DFT results

We ran PBEsol on ordered Sn0.5Ge0.5 [#38] (-1% uniaxial strain parallel to [100]) and found that its DOS within ~0.2 eV of E_F is 0.383 states/eV per atom and its applied uniaxial stress (σ > 0 for tension) is -1.164 GPa. We ran r2SCAN on trimanganese dinitride [#139] (+1.5% uniaxial strain parallel to [001]) (remark: not the ground state) and found that its DOS within ~0.2 eV of E_F is 0.532 states/eV per atom, its spin polarization P close to the Fermi level is 5.11 % and its maximum spin magnetic moment on a single atom is 3.185 Bohr magnetons. As measured, unstrained Mn3N2 (I4/mmm) has an ordered moment of 3.4 μB (for Mn, 11 K, neutron powder diffraction). We ran r2SCAN on Ni3AlS4 [I-42m] and found that its DOS within ~0.2 eV of E_F is 0.850 states/eV per atom. When Cu3Ti2 [#139] (biaxially strained by +0.5% in the (001) plane) is calculated with PBEsol, the DOS within ~0.2 eV of E_F is 0.955 states/eV per atom, the spin polarization P close to the Fermi level is -1.24 %, the maximum spin magnetic moment on a single atom is 0.236 Bohr magnetons, the strain energy is 0.334 meV/atom and the mean biaxial stress (tension positive) is 0.700 GPa. When CaPdSi3 [Cmmm] (on the lattice of CaNiSi3) is calculated with r2SCAN, the DOS within ~0.2 eV of E_F is 0.308 states/eV per atom. When Zr3Nb2C4 [C2/m] is calculated with MS-B86bl, the DOS within ~0.2 eV of E_F is 0.294 states/eV per atom. We ran LDA on Sc6TeSe [Amm2] (+3% biaxial strain in the (001) plane) (remark: doubtful: the average over energy may be far from the value at the Fermi level itself, and can even change the other way) and found that its DOS within ~0.2 eV of E_F is 1.295 states/eV per atom. We ran PBEsol on FeLaGe3 [#107] and found that its DOS within ~0.2 eV of E_F is 0.493 states/eV per atom. When TiVAs2 [#26] (using the VCrAs2 cell parameters) is calculated with PBEsol+SOC, the DOS within ~0.2 eV of E_F is 0.718 states/eV per atom. When PdCaPO6 [#149] (under biaxial strain of -3.6% in the (0001) plane, other dimensions fixed) is calculated with HISS (remark: doubtful: the average over energy may be far from the value at the Fermi level itself, and can even change the other way), the DOS within ~0.2 eV of E_F is 0.459 states/eV per atom. When tetragonal CuZr2 is calculated with vdW-DF2, the DOS within ~0.2 eV of E_F is 0.689 states/eV per atom and the average band velocity magnitude at E_F is 3.735 10⁵ m/s. We ran HSE06 on VRh3 [Pm-3m] (+0.8% biaxial strain in the (111) plane) and found that its DOS within ~0.2 eV of E_F is 0.372 states/eV per atom and its average band velocity magnitude at E_F is 7.291 10⁵ m/s. When AlCu2Ta [#123] is calculated with HSE06 (remark: doubtful), the DOS within ~0.2 eV of E_F is 0.403 states/eV per atom. When TaHf6 [I4/mmm] is calculated with HSE06 (remark: doubtful), the DOS within ~0.2 eV of E_F is 1.123 states/eV per atom. When Co2YSi2 [#139] is calculated with vdW-DF-C09, the DOS within ~0.2 eV of E_F is 0.606 states/eV per atom. When CaIn2Sb [P4/mmm] (at 3 GPa) is calculated with AM05, the DOS within ~0.2 eV of E_F is 0.435 states/eV per atom. We ran r2SCAN+SOC on ordered Ba0.5Sr0.5MgIn3 [#21] (biaxially strained by -4.5% in the (001) plane) and found that its DOS within ~0.2 eV of E_F is 0.319 states/eV per atom. We ran WC on CoWAs2 [P63/mmc] and found that its DOS within ~0.2 eV of E_F is 0.522 states/eV per atom. We ran revTPSS on ordered LuAs0.5Sb0.5 [#166] (using the Y2AsSb cell parameters) and found that its DOS within ~0.2 eV of E_F is 0.142 states/eV per atom. When V7Ir [I4/mmm] is calculated with SG4, the DOS within ~0.2 eV of E_F is 0.898 states/eV per atom. When AlCuNiTi [#164] is calculated with vdW-DF2, the DOS within ~0.2 eV of E_F is 0.553 states/eV per atom. We ran HSE06 on AlZn2Cu5 [#139] and found that its DOS within ~0.2 eV of E_F is 0.220 states/eV per atom. When B1 plutonium antimonide is calculated with HSE06, the DOS within ~0.2 eV of E_F is 1.365 states/eV per atom, the spin polarization P close to the Fermi level is 88.57 % and the maximum spin magnetic moment on a single atom is 4.998 Bohr magnetons. Experimentally, it has an ordered moment of 0.75 μB (NaCl type, for Pu, ferromagnetic phase). When PdNi5 [#123] (without spin polarization) is calculated with LDA, the DOS within ~0.2 eV of E_F is 2.796 states/eV per atom.